First-principles data

FeIn5 in I4/mcm, No. 140 / PET-OMat-S (machine-learned potential) / cell volume per atom 22.6 Å^3/atom
TaNiPt in C2/m, No. 12, under an applied pressure of 1.5 GPa / r²SCAN / cell volume per atom 14.7 Å^3/atom
PbCdS2 in P3m1 / GGA-PBEsol / cell volume per atom 28.9 Å^3/atom
Cd4Hg3Se3Te4 in R3m, No. 160 / GGA-PBEsol / cell volume per atom 31.8 Å^3/atom
Pd3Zn2In in P4/mmm, No. 123, -3.6% axial strain in the [100] direction / r²SCAN / cell volume per atom 15.1 Å^3/atom
AgC4N3 in Ima2, at 2 GPa / r2SCAN+D3(BJ) / cell volume per atom 13.8 Å^3/atom
ordered PbSe0.5S1.5 in Pmc21, No. 26 / DFT-LDA / cell volume per atom 23.1 Å^3/atom
C14H9I in Pnma, at 6 GPa / r2SCAN+D3(BJ) / cell volume per atom 9.0 Å^3/atom [experiment: C14H9I (Pnma) at ambient pressure: volume = 11.48 Å³/atom (293 K, diffraction)]
Co4Rh in I4/m / r²SCAN / cell volume per atom 11.7 Å^3/atom
BaMgO2 in P4/mmm, No. 123 / DFT-LDA / cell volume per atom 15.9 Å^3/atom
Rb2SnPbAsBi in P3m1, No. 156, P3m1-ordered, unlike-pair fraction 0% / r²SCAN / cell volume per atom 38.4 Å^3/atom
Sr2BiSbO6 in R-3, No. 148 / HSE / cell volume per atom 14.8 Å^3/atom
Pt3Si in Pm-3m / HSE / cell volume per atom 14.5 Å^3/atom
Mo2TaVSe8 in Pmm2 / rVV10 / cell volume per atom 21.6 Å^3/atom
K2Li4Ac2BiSb3 in Cm, No. 8 / HSE / cell volume per atom 30.8 Å^3/atom
MnAl6 in Cmcm, No. 63, -0.8% axial strain in the [010] direction / PET-OMat-S (machine-learned potential) / cell volume per atom 15.2 Å^3/atom